Calculations on the (100) surface of BaAu2GaSi in P4/nmm (6.8 Å film) with hybrid DFT (HSE06) yield a computed band gap of 0.00 eV.

Calculations on Ga₂SSeTe in No. 8 with hybrid DFT (HSE06) yield a computed largest eigenvalue gap in the neighborhood of the Fermi level of 1.491 eV and a computed electronic gap between occupied and empty levels of 1.491 eV.

Calculations on the Mg-Sc-Pd-Sn compound MgScPd₄Sn₂ in No. 166 with hybrid DFT (HSE06) (remark: doubtful: it includes the strain energy of another functional's geometry) yield a formation energy of -0.95 eV atom⁻¹.

Calculations on lead at the platinum position (Pb_Pt) in barium platinum nitride BaPtN in No. 131 (1/8 substitution) with AM05 yield a density of states within about 0.4 eV of the Fermi energy of 0.411 states/eV per atom.

With GW (G0W0@r2SCAN), we obtain for germanium(IV) selenide in No. 122 a computed largest eigenvalue gap in the neighborhood of the Fermi level of 2.999 eV and a computed electronic gap between occupied and empty levels of 2.999 eV. Experiment gives GeSe2 (P21/c) a band gap of 2.74 eV (at an unstated temperature).

Calculations on the (100) surface of In4AlPAs4 in I-4m2 (4.2 Å film) with hybrid DFT (HSE06) yield an EA of 3.36 eV.

Calculations on the potassium manganese hydride K₃MnH₅ in No. 140 with hybrid DFT (HSE06) (remark: not the ground state) yield a computed largest eigenvalue gap in the neighborhood of the Fermi level of 3.725 eV, a computed electronic gap between occupied and empty levels of 3.725 eV and a max. atomic spin moment m_s of 3.757 Bohr magnetons.

With r2SCAN+SOC, we obtain for a (100)-oriented surface of Sr-Pt-Ga compound SrPtGa₃ in No. 107 (d_slab = 8.7 Å) a density of states within about 0.2 eV of the Fermi energy of 0.439 states/eV per atom.

Calculations on the barium zirconium palladium antimonide BaZrPd₂Sb₂ in No. 164 with optPBE-vdW yield a density of states within about 0.2 eV of the Fermi energy of 0.496 states/eV per atom.

Calculations on niobium at the platinum position (Nb_Pt) in platinum ditelluride in No. 12 (1/12 substitution) with rVV10 yield a density of states within about 0.4 eV of the Fermi energy of 0.407 states/eV per atom.

With DFT (PBEsol), we obtain for the lanthanum carbide LaC₈ in No. 191 a density of states within about 0.2 eV of the Fermi energy of 0.191 states/eV per atom, a Voigt–Reuss–Hill shear modulus of 103.1 GPa, a Hill-averaged Young's modulus of 260.6 GPa, an elastic tensor component C11 of 705.2 GPa, an elastic tensor component C12 of 114.0 GPa and an elastic tensor component C13 of 31.75 GPa.

With rMS-RPBEl, we obtain for mercury at the cadmium position (Hg_Cd) in potassium barium cadmium telluride K₂BaCd₂Te₄ in No. 2 (1/6 substitution) (remark: doubtful: it includes the strain energy of another functional's geometry) a ΔE_sub of 0.52 eV.